Calculated properties

Crystal	Symmetry	Case	observed	Functional	Remark	Calculated minimum direct band gap [eV]
lithium niobate (LiNbO3)	P21/c, no. 14	-	LiNbO3 (R3c): smallest direct gap = 3.8 eV (single crystal, optical absorption)	r2SCAN+rVV10	-	3.881
lead fluoride (PbF2)	P41212, no. 92	using the SnF2 cell parameters	unstrained PbF2 (CaF2 type, Fm-3m): band gap = 5.0 eV (approximate)	PBEsol	-	4.195
rhombohedral BaTiO3	R3m	+1.2% biaxial strain in the (0001) plane	unstrained BaTiO3 (P4mm): smallest direct gap = 3.05 eV (298 K, optical absorption)	vdW-DF-cx	-	2.691
rock-salt AgCl	Fm-3m	-0.75% uniaxial strain along [110]	unstrained AgCl (Fm-3m): smallest direct gap = 5.15 eV (single crystal, direct transition at zone centre)	HSE06@PBE	-	4.687
Hf2TiGeO8	P2, no. 3	-	-	PBEsol	-	3.076
WMoSTe3	P3m1, no. 156	+1.2% [11-20]/[0001] shear strain	-	r2SCAN	-	0.687
Ga2AlN3	Cc, no. 9	-2% equibiaxial strain in (001)	Ga2AlN3 (alloy, P63mc): band gap = 4.09 eV (film, photoluminescence peak)	PBE	-	2.449
MgAl2SnO6	P-3m1	-	-	r2SCAN+D3(BJ)	-	0.412
CdZnSSe	Pmm2	-	Cd0.5Zn0.5S0.5Se0.5 (wurtzite, P63mc): band gap = 2.45 eV (film, 300 K, optical transmission)	PBE0@PBE	-	2.506
CdHgBr4	P-4m2, no. 115	-0.75% equibiaxial strain in (001)	-	PBE+D3	-	1.745
In4Te2SeS	P3m1, no. 156	uniaxial strain ε = +0.5% along [11-20]	-	HSE06	doubtful: the step to a band edge, which was taken from another method's bands, may not hold here	0.543
WMoS2Se2	P3m1	+2.4% biaxial strain in the (0001) plane	WMoS2Se2 (alloy, P63/mmc): optical gap = 1.74 eV (nanostructure, UV-Vis absorbance)	PBE+D3(BJ)	-	1.209
ZrSiC2	R3m, no. 160	-	-	HSE06@PBE	-	1.796
TiSi2O6	C2, no. 5	-	-	HSE03	-	5.611
Ba2TiSnO6	P4/mmm, no. 123	-0.8% equibiaxial strain in (100)	-	r2SCAN	-	2.472
tin monosulfide (SnS)	-	two-dimensional structure	-	PBE+D3(BJ)	-	1.317